When CuNiSi$_2$Zr in I$\bar{4}$m2, no. 119 is calculated with SevenNet-l3i5 (machine-learned potential), the formation energy is -0.7 eV/atom.

We ran HSE06 on As$_6$In$_7$P in R3m, no. 160 (+2% uniaxial strain along [11-20]) and found that its volume is 28 Å³/atom.

When Mg$_2$Pt in Fm$\bar{3}$m, no. 225 is calculated with MS-PBEl, the volume is 20 Å³/atom.

We ran r2SCAN on Sr3GeO5 in P-43m (remark: without LO-TO splitting) and found that its highest zone-center phonon is 767 cm-1.

When tantalum arsenide (TaAs) in I4$_1$md, no. 109 (at 8 GPa) is calculated with PET-OMAD-S (machine-learned potential) (remark: without LO-TO splitting), the highest zone-center phonon is 286 cm-1. Measurements on TaAs (non-centrosymmetric body-centred tetragonal, I41md) at ambient pressure find a highest zone-centre phonon of 260.9 cm⁻¹ (single crystal, 300 K, polarized Raman scattering).

We ran PBEsol+DMFT on Y2FeZnC in P4/mmm (+1.2% uniaxial strain along [110]) and found that its largest lasting moment of a d shell in the paramagnet is 0.372 μB, its largest instantaneous moment of a d shell is 1.827 μB and its mass enhancement of the quasiparticles is 1.342.

When CGa$_2$Re$_2$Y in P4/mmm, no. 123 is calculated with MACE-MPA-0 (machine-learned potential) (remark: without LO-TO splitting), the highest zone-center phonon is 465 cm-1.

When BaITe in Immm, no. 71 is calculated with r2SCAN, the formation energy is -1.8 eV/atom.

When ordered In$_{0.8}$Ga$_{0.2}$As$_{0.2}$Sb$_{0.8}$ in Imm2, no. 44 is calculated with PBEsol, the bulk modulus is 46 GPa.

We ran CHGNet 0.3.0 (machine-learned potential) on CrB-type scandium monosilicide and found that its volume is 18 Å³/atom.

When AsGeMo in P4/nmm, no. 129 is calculated with HISS+SOC, the calculated band gap is 0.0 eV.

We ran CHGNet 0.3.0 (machine-learned potential) on Ba$_2$Ca$_6$La$_3$Sr in I4mm, no. 107 (-1.5% biaxial strain in the (110) plane) (remark: without LO-TO splitting) and found that its highest zone-center phonon is 121 cm-1.

We ran r2SCAN on ClF$_2$Na$_3$ in P$\bar{3}$m1, no. 164 and found that its formation energy is -2.6 eV/atom.

When lead(IV) oxide (PbO$_2$) in C2/m, no. 12 (+1% uniaxial strain along [010]) is calculated with PBEsol, the volume is 15 Å³/atom. In the lab, unstrained PbO2 (P42/mnm) shows a volume of 13.87 Å³/atom (diffraction).

When Cu$_3$RuTi$_4$ in P4mm, no. 99 is calculated with MACE-MPA-0 (machine-learned potential), the bulk modulus is 144 GPa.

When ordered CdS$_{0.2}$Te$_{0.8}$ in R3m, no. 160 (+0.8% uniaxial strain along [1-100]) is calculated with HSE06, the lowest optical phonon at the zone centre (negative if imaginary) is 22.48 cm⁻¹.